Simulation summary

formula; space group; case; functional; remark; result
ordered Na0.875Li0.125; P4/nmm; -; r2SCAN meta-GGA; -; "calculated density 0.98 g/cm3; signed distance to the hull of all other phases (positive above) 7 meV/atom; crystal binding energy relative to isolated atoms 1.13 eV atom⁻¹; density of states at the Fermi level 0.43 per eV per atom"
Ti3Fe2Co4GaGe2; P3m1; neutral Fe vacancy defect; r2SCAN meta-GGA; -; change in net magnetic moment per vacancy 1.55 μB
Ca3Pr22C8Br40; P-1; -; HSE06 hybrid DFT; 4f levels left out; calculated band gap with SOC 2.34 eV
monoclinic Sr2CaWO6; -; -; a hybrid's calculation of manganese's light (HSE06 ΔSCF on r²SCAN+U's structure, scaled to measurement); -; Mn²⁺ photoluminescence (PL) energy 1.93 eV
Li2BaGe2N4; P4/m; -; r²SCANh; -; volume per atom 12 Å^3/atom
Li9RhPt6Al20; C2/m; -; BEEF-vdW; -; volume per atom 14 Å^3/atom
Ca2As7I; P213; -; r2SCAN meta-GGA; -; net spin moment 0.0 μB per atom
ScHf3N; Pmn21; -; r2SCAN meta-GGA; -; calculated band-gap energy 0.0 eV
AgNb3VS8; R3m; -; r²SCAN+rVV10; the magnetic order is undecided; net spin moment 0.2 μB per atom
SrCaSi; Pnma; -; the study of doping limits (r²SCAN, against HSE06's band edges); -; "p-type doping limit above the VBM -0.23 eV; CBM energy minus n-type Fermi-level pinning energy -0.73 eV"
Ba3AgS2; Cmcm; -; r²SCAN+rVV10; -; "modulus of elasticity in shear 19 GPa; elastic modulus (E) 48 GPa"
RbW2O4F5; P2/c; -; HSE06+D3; -; volume per atom 15 Å^3/atom
Lu8Sc7In4HfN20; R3m; -; r2SCAN meta-GGA; -; volume per atom 12 Å^3/atom
EuAg15BeAl7B8O32; P1; -; r2SCAN meta-GGA; -; "calculated density 6.16 g/cm3; signed distance to the hull of all other phases (positive above) 108 meV/atom; crystal binding energy relative to isolated atoms 5.27 eV atom⁻¹"
ordered Ge0.6875Si0.3125O2; P-4; -; r2SCAN meta-GGA; -; "calculated density 3.24 g/cm3; signed distance to the hull of all other phases (positive above) 61 meV/atom; crystal binding energy relative to isolated atoms 5.40 eV atom⁻¹"
SmRu2Si2; P21/m; -; r2SCAN meta-GGA; -; "calculated density 8.11 g/cm3; density of states at the Fermi level 0.547 per eV per atom"
HfZr2N3; I4/mmm; -; DFT (PBEsol); -; "modulus of elasticity in shear 164 GPa; elastic modulus (E) 410 GPa"
Ba2(BO3)Br; P-3m1; -; r²SCAN+rVV10; -; volume per atom 21 Å^3/atom
Mg5InBi4; P-3m1; -; r²SCAN+rVV10; -; formation energy -0.2 eV atom⁻¹
Mg9In14GeS32; R3m; -; r2SCAN meta-GGA; -; formation energy -1.0 eV atom⁻¹
antiferroelectric KCN; -; -; r²SCAN+rVV10; -; volume per atom 22 Å^3/atom
CaAl4(103); I4/mmm; -; r2SCAN meta-GGA; -; workfunction 4.2 eV
LiLaCo2O5; P21/m; -; r2SCAN meta-GGA; -; volume per atom 11 Å^3/atom
LiMnP3O9; P212121; -; r²SCAN+U; -; formation energy -2.5 eV atom⁻¹